Calculated properties

When CaS3 [Aea2] (-1.5% biaxial strain in the (001) plane) is calculated with HSE06, the calculated minimum direct band gap is 1.940 eV. When zinc-blende gallium arsenide is calculated with HSE06, the calculated minimum direct band gap is 1.391 eV. When it is measured, the band gap is 1.42 eV (zincblende, 300 K, spectroscopic ellipsometry). We ran r2SCAN on rhombohedral Ba3TiS4O [R3m] and found that its conduction-band effective mass is 0.97 m0. We ran HSE06 on rhombohedral Sn3TeSe5 [R3] (-0.75% biaxial strain in the (0001) plane) and found that its calculated minimum direct band gap is 1.188 eV. We ran LDA+SOC on Mn3PtAs [P-4m2] and found that its near-Fermi-level density of states (DOS, window half-width ≈ 0.4 eV) is 0.972 states/eV per atom, its largest on-site spin moment is 2.911 μ_B and its max. abs. orbital moment on a single atom is 0.032 μ_B. We ran HSE06 on cubic Co4Hf3Ga [Im-3m] and found that its volume per atom is 15.4 Å³ per atom. When trigonal Mo3SnS7Te [P3m1] is calculated with r2SCAN+D3(BJ) (remark: without LO-TO splitting), the highest phonon wavenumber at q = 0 (without LO–TO splitting) is 448 cm⁻¹. We ran AM05 on InSnF5 [Immm] (+1.5% biaxial strain in the (001) plane) and found that its volume per atom is 21.3 Å³ per atom.